When Cd2Ir2O7 pyrochlore is calculated with r2SCAN (remark: the magnetic order is undecided), the largest atomic moment is 0.45 μB, the magnetisation is 0.08 T, the size of the spin polarisation at Fermi level is 31 % and the lead of parallel spins over the best other order is -4 meV per magnetic atom.

We ran r2SCAN on monoclinic Sc3Zr3Ni2 (space group Cm, #8) (remark: the magnetic order is undecided) and found that its largest atomic moment is 0.14 μB, its magnetisation is 0.09 T, its size of the spin polarisation at Fermi level is 6 % and its lead of parallel spins over the best other order is 4 meV per magnetic atom.

We ran r2SCAN on tetragonal Co5Au2Al6 (space group P4/mmm, #123) (remark: the magnetic order is undecided) and found that its largest atomic moment is 0.75 μB, its magnetisation is 0.00 T and its size of the spin polarisation at Fermi level is 0.00 %.

We ran HSEsol on monoclinic Pb7Al16CrSe16S16 (space group P2, #3) (remark: the magnetic order is undecided) and found that its largest atomic moment is 3.54 μB and its magnetisation is 0.03 T.

When trigonal Lu6Ta3C8 (space group P-31m, #162) is calculated with r2SCAN (remark: the magnetic order is undecided), the largest atomic moment is 0.04 μB, the magnetisation is 0.04 T and the size of the spin polarisation at Fermi level is 10 %.

We ran r2SCAN on CuFeS2 (space group Pna21) and found that its largest atomic moment is 3.35 μB, its magnetisation is 0.00 T and its lead of parallel spins over the best other order is -421 meV per magnetic atom. Experimentally, CuFeS2 (chalcopyrite, tetragonal, I-42d) has an ordered moment of 3.85 μB (for Fe, powder neutron diffraction).

When triclinic Y7TcSi8O28 (space group P1, #1) is calculated with r2SCAN (remark: the magnetic order is undecided), the largest atomic moment is 2.45 μB, the magnetisation is 0.08 T and the lead of parallel spins over the best other order is -1 meV per magnetic atom.

We ran r2SCAN+U on tetragonal CuMg30MnO32 (space group P4/mmm, #123) (remark: the magnetic order is undecided) and found that its largest atomic moment is 4.10 μB, its magnetisation is 0.08 T and its lead of parallel spins over the best other order is -131 meV per magnetic atom.

We ran HSE06 on orthorhombic LiTiSiO4 (space group Cmcm, #63) and found that its largest atomic moment is 0.67 μB, its magnetisation is 0.00 T and its lead of parallel spins over the best other order is -75 meV per magnetic atom.

We ran r2SCAN on Fe2AlB2 (space group P4/mbm) and found that its largest atomic moment is 1.56 μB, its magnetisation is 0.79 T, its size of the spin polarisation at Fermi level is 85 % and its lead of parallel spins over the best other order is 20 meV per magnetic atom. In the lab, Fe2AlB2 (Cmmm) shows an ordered moment of 1.3 μB (for Fe, 8 K, neutron powder diffraction). In the lab, FeAl0.5B (alloy, Cmmm) shows a saturation moment per atom of 0.476 μB (2 K, SQUID saturation magnetization).

We ran r2SCAN+U+rVV10 on orthorhombic YWMoO6 (space group Pna2_1, #33) and found that its largest atomic moment is 1.65 μB, its magnetisation is 0.00 T and its lead of parallel spins over the best other order is -2.8 meV per magnetic atom.

We ran r2SCAN+D4 on rhombohedral niobium ditelluride (space group R3m, #160) (remark: the magnetic order is undecided) and found that its largest atomic moment is 0.63 μB, its magnetisation is 0.12 T, its size of the spin polarisation at Fermi level is 44 % and its lead of parallel spins over the best other order is 1 meV per magnetic atom.